LiCu₂ [No. 164] by PET-OMat-S (machine-learned potential) -> elastic constant C44 21.22 GPa, Poisson's ratio (Hill average) 0.350, longitudinal speed of sound in a polycrystal 4.486 km/s, transverse speed of sound in a polycrystal 2.155 km/s, elastic Debye temperature 313.4 K
YSi2TaO8 [I-4] by MACE-MPA-0 (machine-learned potential) -> elastic constant C44 65.93 GPa, Poisson's ratio (Hill average) 0.308, longitudinal speed of sound in a polycrystal 7.243 km/s, transverse speed of sound in a polycrystal 3.812 km/s, elastic Debye temperature 583.5 K
PtFeNi₂ [No. 160] by EAM (force field) -> elastic constant C44 47.79 GPa, Poisson's ratio (Hill average) 0.358, longitudinal speed of sound in a polycrystal 4.298 km/s, transverse speed of sound in a polycrystal 2.019 km/s, elastic Debye temperature 296.6 K
wurtzite magnesium telluride by PET-MAD-S 1.6+D3(BJ) (machine-learned potential) -> elastic constant C44 10.55 GPa, Poisson's ratio (Hill average) 0.345, longitudinal speed of sound in a polycrystal 3.712 km/s, transverse speed of sound in a polycrystal 1.805 km/s, elastic Debye temperature 187.9 K
WTiSi₂ [No. 166] by PET-OMat-S (machine-learned potential) -> elastic constant C44 95.65 GPa, Poisson's ratio (Hill average) 0.349, longitudinal speed of sound in a polycrystal 5.155 km/s, transverse speed of sound in a polycrystal 2.485 km/s, elastic Debye temperature 329.3 K
AlInO₃ [No. 161] by MACE-MPA-0 (machine-learned potential) -> elastic constant C44 84.41 GPa, Poisson's ratio (Hill average) 0.269, longitudinal speed of sound in a polycrystal 6.955 km/s, transverse speed of sound in a polycrystal 3.909 km/s, elastic Debye temperature 590.3 K
Ga2InP2Sb [P3m1] by LDA -> elastic constant C44 32.06 GPa, Poisson's ratio (Hill average) 0.271, Vickers hardness (empirical estimate) 5.564 GPa, longitudinal speed of sound in a polycrystal 4.839 km/s, transverse speed of sound in a polycrystal 2.710 km/s, elastic Debye temperature 310.6 K
In5GaSbAs5 [P3m1] by MACE-MPA-0 (machine-learned potential) -> elastic constant C44 18.12 GPa, Poisson's ratio (Hill average) 0.318, Vickers hardness (empirical estimate) 3.177 GPa, longitudinal speed of sound in a polycrystal 3.852 km/s, transverse speed of sound in a polycrystal 1.991 km/s, elastic Debye temperature 214.2 K
SnGeSi₈C₁₀ [No. 160] by PET-MAD-S 1.6 (machine-learned potential) -> elastic constant C44 133.0 GPa
luzonite-type Ga₀.₇₅In₀.₂₅N by PBEsol -> elastic constant C44 125.3 GPa, Poisson's ratio (Hill average) 0.282, Vickers hardness (empirical estimate) 13.22 GPa, longitudinal speed of sound in a polycrystal 6.709 km/s, transverse speed of sound in a polycrystal 3.698 km/s, elastic Debye temperature 531.2 K
SrAsFeMnO₆ [No. 146] by PET-OMat-S (machine-learned potential) (remark: not the ground state) -> elastic constant C44 59.15 GPa
Zr₈O₁₃ [No. 148] by MACE-MPA-0 (machine-learned potential) -> elastic constant C44 40.64 GPa, Poisson's ratio (Hill average) 0.409, longitudinal speed of sound in a polycrystal 6.084 km/s, transverse speed of sound in a polycrystal 2.385 km/s, elastic Debye temperature 329.6 K
In2AlP3 [I-4m2], on the lattice of In2AlAs3 by MACE-MPA-0 (machine-learned potential) -> elastic constant C44 39.16 GPa
Mo₂Nb₃N₅ [No. 166] by PET-MAD-S 1.6 (machine-learned potential) -> elastic constant C44 126.2 GPa, Poisson's ratio (Hill average) 0.422, longitudinal speed of sound in a polycrystal 6.089 km/s, transverse speed of sound in a polycrystal 2.238 km/s, elastic Debye temperature 344.9 K
niobium monoarsenide (NbAs) [No. 109] by WC -> elastic constant C44 92.01 GPa, Poisson's ratio (Hill average) 0.272, longitudinal speed of sound in a polycrystal 6.117 km/s, transverse speed of sound in a polycrystal 3.423 km/s, elastic Debye temperature 439.3 K [measured: Debye temperature 450 K (Weyl semimetal phase, single crystal, calorimetric, thermal relaxation calorimetry)]
HfWN2 [P3m1] by PET-OMat-S (machine-learned potential) -> elastic constant C44 13.48 GPa, Poisson's ratio (Hill average) 0.441, longitudinal speed of sound in a polycrystal 4.449 km/s, transverse speed of sound in a polycrystal 1.446 km/s, elastic Debye temperature 205.9 K
Ni₃PSn₂Cl [No. 160] by PET-OMat-S (machine-learned potential) -> elastic constant C44 29.87 GPa
AgNiAsBr [No. 160] by PET-OMat-S (machine-learned potential) -> elastic constant C44 10.96 GPa, Poisson's ratio (Hill average) 0.392, longitudinal speed of sound in a polycrystal 3.314 km/s, transverse speed of sound in a polycrystal 1.396 km/s, elastic Debye temperature 172.7 K
Sc₂O₂Se [No. 139] by SevenNet-0 (machine-learned potential) -> elastic constant C44 1.33 GPa
SnSi₂C₃ [No. 119] by PET-OMat-S (machine-learned potential) -> elastic constant C44 162.2 GPa
PdPt [P4/mmm], on the lattice of NiPt by SevenNet-0 (machine-learned potential) -> elastic constant C44 227.4 GPa, Poisson's ratio (Hill average) 0.410, longitudinal speed of sound in a polycrystal 5.677 km/s, transverse speed of sound in a polycrystal 2.214 km/s, elastic Debye temperature 314.7 K
Li₂PbSb₂O₇ [No. 139] by MACE-MPA-0 (machine-learned potential) -> elastic constant C44 75.90 GPa
wolfram (W) [No. 229] by LDA -> elastic constant C44 151.3 GPa, Poisson's ratio (Hill average) 0.295, longitudinal speed of sound in a polycrystal 5.264 km/s, transverse speed of sound in a polycrystal 2.841 km/s, elastic Debye temperature 379.8 K [measured: C44 160 GPa (bcc), Poisson's ratio 0.29 (soft), longitudinal speed of sound 5220 m/s (298 K, annealed), transverse speed of sound 2887 m/s, or 2.887 km/s (293 K), Debye temperature 310 K (bcc, mean value)]
TaTiAl₂ [No. 139] by PET-OMat-S (machine-learned potential) -> elastic constant C44 125.0 GPa, Poisson's ratio (Hill average) 0.278
NaRhGe₃ [No. 107] by PET-OMat-S (machine-learned potential) -> elastic constant C44 14.58 GPa, Poisson's ratio (Hill average) 0.406, longitudinal speed of sound in a polycrystal 3.932 km/s, transverse speed of sound in a polycrystal 1.562 km/s, elastic Debye temperature 194.5 K
WTeO₆ [No. 99] by PET-OMat-S (machine-learned potential) (remark: doubtful) -> elastic constant C44 73.38 GPa, Poisson's ratio (Hill average) 0.206, longitudinal speed of sound in a polycrystal 8.085 km/s, transverse speed of sound in a polycrystal 4.917 km/s, elastic Debye temperature 669.8 K
Ga2PSb [P-4m2] by SevenNet-l3i5 (machine-learned potential) -> elastic constant C44 36.11 GPa, Poisson's ratio (Hill average) 0.277, Vickers hardness (empirical estimate) 4.565 GPa, longitudinal speed of sound in a polycrystal 4.486 km/s, transverse speed of sound in a polycrystal 2.493 km/s, elastic Debye temperature 282.9 K
platinum (Pt) [No. 225] by r²SCAN -> elastic constant C44 61.56 GPa [measured: C44 77 GPa (fcc)]
B2 ScAg [No. 221] by PBE+D2 -> elastic constant C44 36.34 GPa, Poisson's ratio (Hill average) 0.323, longitudinal speed of sound in a polycrystal 4.499 km/s, transverse speed of sound in a polycrystal 2.302 km/s, elastic Debye temperature 281.4 K
TiTaCoAl5 [P4/mmm] by SevenNet-l3i5 (machine-learned potential) -> elastic constant C44 41.16 GPa, Poisson's ratio (Hill average) 0.399, longitudinal speed of sound in a polycrystal 5.274 km/s, transverse speed of sound in a polycrystal 2.159 km/s, elastic Debye temperature 293.7 K
Cd₄SSeTe₂ [No. 160] by MACE-MPA-0 (machine-learned potential) -> elastic constant C44 10.92 GPa, Poisson's ratio (Hill average) 0.348, longitudinal speed of sound in a polycrystal 3.260 km/s, transverse speed of sound in a polycrystal 1.575 km/s, elastic Debye temperature 165.2 K
Hf₃Mo₂N₅ [No. 166] by PET-OMat-S (machine-learned potential) -> elastic constant C44 190.4 GPa, Poisson's ratio (Hill average) 0.347, longitudinal speed of sound in a polycrystal 5.713 km/s, transverse speed of sound in a polycrystal 2.765 km/s, elastic Debye temperature 415.0 K